Computed values

PBE+D3(BJ) predicts that In3GaSe3S in P3m1 ((0001) in-plane biaxial strain of -3%) has a V/N of 26.2 Å³/atom.
GGA-PBEsol gives rock-salt TaC in Fm-3m (at 10 GPa) a V/N of 10.7 Å³/atom. In the lab, TaC (Fm-3m) at ambient pressure shows a volume of 11.04 Å³/atom (diffraction).
r2SCAN meta-GGA gives Cd4HfSnO8 in P2/m a V/N of 12.9 Å³/atom.
GGA-PBEsol predicts that CaCd2P2 in P-3m1 ((0001) in-plane biaxial strain of +2%) has a V/N of 22.3 Å³/atom. Experimentally, unstrained CaCd2P2 (P-3m1) has a volume of 22.28 Å³/atom (diffraction).
PBEsol+D3 gives MgZnO2 in P-3m1 a V/N of 9.4 Å³/atom.
PBE+D3(BJ) gives rocksalt SnP a V/N of 21.5 Å³/atom.
SevenNet-0 (machine-learned potential) gives ideal β-cristobalite GeO2 in Fd-3m a V/N of 21.3 Å³/atom. As measured, GeO2 (P42/mnm) has a volume of 9.21 Å³/atom (diffraction).
r2SCAN meta-GGA gives TaGeSi in Fdd2 (uniaxial [100] strain of +0.5%) a V/N of 15.4 Å³/atom.
PET-MAD-S 1.6+D3(BJ) (machine-learned potential) predicts that GaAl5P6 in P3m1 has a V/N of 20.3 Å³/atom.
GGA-PBEsol gives Mo6SbS8 in R-3 a V/N of 17.7 Å³/atom.
DFT-LDA gives NaBSe2 in P3m1 a V/N of 20.0 Å³/atom.
rev-vdW-DF2 gives SnHg3S3Te in Pmm2 a V/N of 24.3 Å³/atom.
BLYP+D3(BJ) gives Ga4Se3S in R3m a V/N of 23.8 Å³/atom.
GGA-PBE gives KBiZr2O6 in Pmm2 (uniaxial [010] strain of +1.2%) a V/N of 14.9 Å³/atom.
EAM (force field) predicts that Ni3Pd in P-6m2 has a V/N of 12.1 Å³/atom.
vdW-DF-cx predicts that InGa3Se3S in P3m1 ((0001) in-plane biaxial strain of -1%) has a V/N of 24.7 Å³/atom.